Simulation summary

GW (G0W0 from r2SCAN) run on double perovskite NiMnSc2O6 finished: calculated least direct gap = 2.99 eV, calculated band gap with spin-orbit coupling = 2.82 eV, distance between the two spins' valence tops = 0.21 eV, distance between the two spins' conduction bottoms = 0.05 eV, quasiparticle weight at valence top = 0.71, quasiparticle weight at conduction bottom = 0.71
r2SCAN+U run on NaFeCr2O8 (C2/m) finished: calculated least direct gap = 2.18 eV
HSE06 run on VO2 (P2_1/c, #14) finished: calculated least direct gap = 1.92 eV
HSE06 run on TlSn2VBr8 (P-1, #2) finished: calculated least direct gap = 2.06 eV, calculated band gap with spin-orbit coupling = 2.01 eV
HSE06 run on Ag3CuO2 (R-3m) finished: calculated least direct gap = 1.27 eV, calculated band gap with spin-orbit coupling = 1.24 eV
HSE06 run on ZrO2 (P4/n, #85) finished: calculated least direct gap = 5.22 eV, calculated band gap with spin-orbit coupling = 5.02 eV; vs expt.: ZrO2 (P21/c): band gap = 5.5 eV; ZrO2 (monoclinic, P21/c): smallest direct gap = 5.3 eV (electron energy loss spectroscopy)
HSE06 run on ScOCl (Pmmn, #59) finished: calculated least direct gap = 6.00 eV, calculated band gap with spin-orbit coupling = 5.99 eV
HSE06 run on KSrCuF6 (P312, #149) finished: calculated least direct gap = 4.29 eV